DFT results

[PET-OMat-S (machine-learned potential)] B2 NiAl (space group Pm-3m), (101) surface, 12.2 Å film: specific surface energy = 1.6 J m-2
[DFT (PBE)] Al2TaNbO8 (space group Cm): mean interatomic distance between tantalum and its 5 nearest neighbouring atoms = 1.962 Å, mean interatomic distance between niobium and its 5 nearest neighbouring atoms = 1.959 Å
[AM05] galena (PbS) (space group Fm-3m): volume = 26 Å3/atom [measured: volume 25.98 Å³/atom (200 K, diffraction)]
[r2SCAN+D3(BJ)] rock-salt CsCl (space group Fm-3m), (001) surface, 10.4 Å film: ionization potential (IP) = 6.1 eV [measured: CsCl (Pm-3m): ionisation energy 7.71 eV (photoelectric threshold)]